First-principles data

Formula & Space group & Case & Functional & Calculated energy band gap [eV] & lab value \\
\hline
Ni$_{3}$Fr$_{2}$Te$_{4}$ & Fmmm & - & HSE06 hybrid DFT & 1.46 & - \\
anti-K2NiF4-type Ca$_{4}$As$_{2}$O & - & - & EV93 & 1.40 & - \\
ZnRh$_{3}$Cr$_{2}$(101) slab & P4/mmm & 5.7 Å slab & vdW-DF-C09 & 0.00 & - \\
Sn$_{2}$CuPdLa(100) slab & P4/nmm & 4.5 Å slab & HISS & 0.00 & - \\
half-Heusler BiPdYb(110) slab & - & 4.7 Å slab & HSE06 hybrid DFT & 0.00 & - \\
Zn$_{2}$Ca$_{3}$Ge$_{4}$(110) slab & C2/m & 11.7 Å slab & HSEsol & 0.00 & - \\
ordered GeSe$_{0.5}$Te$_{0.5}$(010) slab & Cm & 10.1 Å slab & LAK & 0.89 & - \\
InLaCa$_{2}$Se$_{4}$ & P2/m & - & MS1 & 0.25 & - \\
Ni$_{4}$TiP$_{2}$(001) slab & P4$_{2}$/mnm & 5.3 Å slab & HISS & 0.00 & - \\
TaVP2O10 & P4mm & - & HSE06 hybrid DFT & 2.81 & - \\
GaCuSrN & P4/nmm & - & DFT-LDA & 0.00 & - \\
DyNbO4 & C2/c & - & HSE06 hybrid DFT & 5.03 & band gap = 4.93 eV (monoclinic fergusonite, powder, UV-vis diffuse reflectance) \\
AuSrAs(11$\bar{2}$0) slab & P$\bar{6}$m2 & 4.4 Å slab & HSE12s & 0.49 & - \\
TaVB3 & Cmcm & - & DFT (PBEsol) & 0.00 & - \\
BaPt$_{2}$GeBi & P2$_{1}$/m & - & HSE06 hybrid DFT & 0.00 & - \\
Mg$_{3}$Ge$_{2}$(100) slab & P4$_{3}$2$_{1}$2 & 5.3 Å slab & DFT-LDA & 0.00 & - \\